First-principles data

SiC: 4H-SiC with 2 Al, 1 C and 1 N added, and 2 Si removed, in charge state −2, structure 7b8a3b was studied in our DFT code (PBEsol), where its relative energy (starting structure = 0) equals -2.12 eV. Os2Al2Si (space group I4/mmm) was studied in r2SCAN, where its computed band gap equals 0.00 eV. Within PBE, the Li-Ir-Ga compound Li2IrGa (space group F-43m, cubic) is found to have a computed band gap of 0.00 eV. Within HSE06, rubidium lutetium selenide (RbLuSe2) (space group P63mc, hexagonal) is found to have a computed band gap of 2.89 eV. Within r2SCAN, LaCuSe2 (space group P3m1) is found to have a net magnetic moment μ of 0.00 Bohr magnetons per atom. Within r2SCAN, Ho2RuPt (space group P21/m) is found to have a formation energy from the elements of -0.84 eV/atom. uranium tungsten oxide (UWO6) (space group Amm2, orthorhombic) was studied in r²SCAN+D4, where its mass density equals 6.66 g/cm3 and its energy relative to competing phases equals 43 meV atom⁻¹. gadolinium yttrium platinum germanide (Gd3Y2Pt2Ge) (space group I-42m, tetragonal) was studied in r2SCAN, where its net magnetic moment μ equals 0.00 Bohr magnetons per atom. rhodium gallium germanide (Rh3Ga5Ge2) (space group I-43m, cubic) was studied in r2SCAN, where its net magnetic moment μ equals 0.00 Bohr magnetons per atom. ScNi3Ru3P4 (space group P-6m2) was studied in r2SCAN, where its net magnetic moment μ equals 0.00 Bohr magnetons per atom. the Ni-Zr-Ga compound Ni2ZrGa (space group P63/mmc, hexagonal) was studied in r2SCAN, where its mean atomic volume equals 14.4 Å³/atom. In experiments on Ni2ZrGa (Fm-3m), the volume is 14.21 Å³/atom (diffraction). calcium tin selenide (Ca3Sn4Se7) (space group I4/mmm, tetragonal) was studied in r²SCAN+rVV10, where its mass density equals 5.14 g/cm3 and its cohesive energy E_c equals 4.06 eV/atom. sodium lanthanum sulfide (NaLaS2) (space group C2, monoclinic) was studied in HSE06, where its computed direct band gap equals 3.33 eV. potassium lutetium iodide (K3LuI6) (space group C2, monoclinic) was studied in r²SCAN+rVV10, where its net magnetic moment μ equals 0.00 Bohr magnetons per atom. Within r²SCAN+rVV10, the (221) facet of yttrium platinum sulfide (YPt3S4) (space group Pm-3n, cubic) is found to have an E_surf of 1.02 J/m2. RbSbF6 (space group R-3, rhombohedral) was studied in r²SCAN+rVV10, where its m*_DOS,e equals 0.82 mₑ, its electron effective mass in the lightest direction equals 0.83 mₑ, its heaviest principal electron mass equals 0.86 mₑ, its CB to CB+1 separation ΔE at the CBM k-point equals 5.00 eV, its m*_DOS,h equals 37.40 mₑ and its m_h* along the lightest direction equals 16.60 mₑ. Ca2AsBr (space group I41/amd, tetragonal) was studied in PBEsol, where its mass density equals 3.64 g/cm3. Within r2SCAN, the Pd-Au-Zn-Ga compound PdAuZnGa (space group P4/nmm, tetragonal) is found to have a mass density of 12.04 g/cm3, a cohesive energy E_c of 3.32 eV/atom and a DOS at the Fermi level of 0.277 per eV per atom. Within r²SCAN+rVV10, thallium lutetium sulfide (TlLuS2) (space group R-3m, rhombohedral) is found to have a formation energy from the elements of -1.69 eV/atom. Pd2InAl (space group P21) was studied in LDA, where its mean atomic volume equals 15.5 Å³/atom. Within r2SCAN, RbSnTeCl (space group Pmn21, orthorhombic) is found to have a mass density of 4.31 g/cm3, an energy relative to competing phases of 39 meV atom⁻¹ and a cohesive energy E_c of 3.10 eV/atom. Sc4C2PI (space group R-3m, rhombohedral) was studied in r2SCAN, where its mass density equals 4.30 g/cm3, its energy relative to competing phases equals 41 meV atom⁻¹, its cohesive energy E_c equals 5.52 eV/atom and its DOS at the Fermi level equals 0.10 per eV per atom. Zn2(BO3)(OH) (space group P21, monoclinic) was studied in r²SCAN+rVV10, where its formation energy from the elements equals -1.85 eV/atom. In experiments on it, the formation enthalpy is -3030 kJ/mol for Zn4B2H2O8 (powder, solution calorimetry in hydrochloric acid). Within r²SCAN+rVV10, CaAs2O6 (space group P-31m, trigonal) is found to have a mass density of 4.64 g/cm3, an energy relative to competing phases of -84 meV atom⁻¹ and a cohesive energy E_c of 4.82 eV/atom. The (112) surface of TaNi2 (space group I4/mmm) (no spin) was studied in PBE, where its E_surf equals 2.43 J/m2. Within VASP (r²SCAN), GaAs with 1.2×10¹⁴ cm⁻³ Ge at +0.44% strain is found to have an E_bind of 26.4 meV, a square root of the mean-square radius of 3.65 nm and a freeze-out temperature T_f of 44.7 K. Within r2SCAN, NiAs-type VP is found to have a largest atom-resolved magnetic moment of 1.14 Bohr magnetons, a saturation magnetisation μ_0M_s of 0.00 T, a Fermi-level spin polarization magnitude of 0.0 % and an energy of the lowest non-ferromagnetic order relative to the ferromagnetic state of -61 meV per magnetic atom. Within r²SCAN+rVV10, gold chloride (AuCl) (space group I41/amd, tetragonal) is found to have a computed band gap of 1.74 eV. Within our DFT code (PBEsol), GaN: GaN with 1 Al and 2 H added, and 1 Ga removed, in charge state +2, structure 7a0de5 is found to have a relative energy (starting structure = 0) of -0.18 eV. CoTaTe2 (space group P21/c) was studied in HSE06, where its computed direct band gap equals 0.10 eV. Within PBEsol with the dimer method, the Tl primary knock-on atom in InP strained by −1% is found to have a return barrier of 0.311 eV. Within r2SCAN, zirconium tantalum boride (ZrTa6B14) (space group P6/m, hexagonal) is found to have a mean atomic volume of 9.3 Å³/atom.